Computed values

When MgLaLuSiO₆ [R3, no. 146] is calculated with DFT-r2SCAN, the static dielectric constant ε0 is 19.8.

When Ba2OsH6 [Fm-3m] is calculated with DFT-r2SCAN, the static dielectric constant ε0 is 10.6.

When Cu₂ZnHfS₄ (copper zinc hafnium sulfide) [I-42m, no. 121] (+0.8% biaxial strain in the (001) plane) is calculated with DFT-r2SCAN, the static dielectric constant ε0 is 10.1.

When Rb₂AuCuSe₂ (rubidium gold copper selenide) [C2/m, no. 12] is calculated with DFT-r2SCAN, the static dielectric constant ε0 is 7.3.

When Be2CdZn2S5 [R3m] (at 12 GPa) is calculated with DFT-r2SCAN, the static dielectric constant ε0 is 7.8.

When CsK₃H₄ (cesium potassium hydride) [I4/mmm, no. 139] is calculated with DFT-r2SCAN, the static dielectric constant ε0 is 10.9.

We ran DFT-r2SCAN on CaAl₂TiO₆ (calcium aluminum titanium oxide) [R3, no. 146] and found that its static dielectric constant ε0 is 15.3.

We ran DFT-PBEsol on Cs2PdH4 [P42/mnm] and found that its static dielectric constant ε0 is 6.3.

When LiAlS₂ (lithium aluminum sulfide) [P-4m2, no. 115] is calculated with GAM, the static dielectric constant ε0 is 7.0.

When BAl₂N₃ [Cc, no. 9] (+1% biaxial strain in the (100) plane) is calculated with DFT-r2SCAN, the static dielectric constant ε0 is 9.4.

When Cs4TlCl5 [I4] (-1.2% uniaxial strain along [100]) is calculated with DFT-PBEsol, the static dielectric constant ε0 is 8.6.

We ran r²SCAN+D3(BJ) on Sc₂InAl₂N₅ (scandium indium aluminum nitride) [R3m, no. 160] and found that its static dielectric constant ε0 is 32.8.

We ran DFT-r2SCAN on wurtzite ZnTe (-1.2% biaxial strain in the (10-10) plane) and found that its static dielectric constant ε0 is 10.0. Experimentally, unstrained ZnTe (F-43m) has a static permittivity of 10.1.

We ran DFT-PBEsol on vacancy-ordered double perovskite Rb₂SnCl₆ (+2% uniaxial strain along [001]) and found that its static dielectric constant ε0 is 8.1.

We ran DFT-PBEsol on K₂ThSnSe₄ (potassium thorium tin selenide) [P2/m, no. 10] and found that its static dielectric constant ε0 is 19.5.

We ran DFT-PBEsol on LuTl₂InCl₆ (lutetium thallium indium chloride) [R3, no. 146] and found that its static dielectric constant ε0 is 12.6.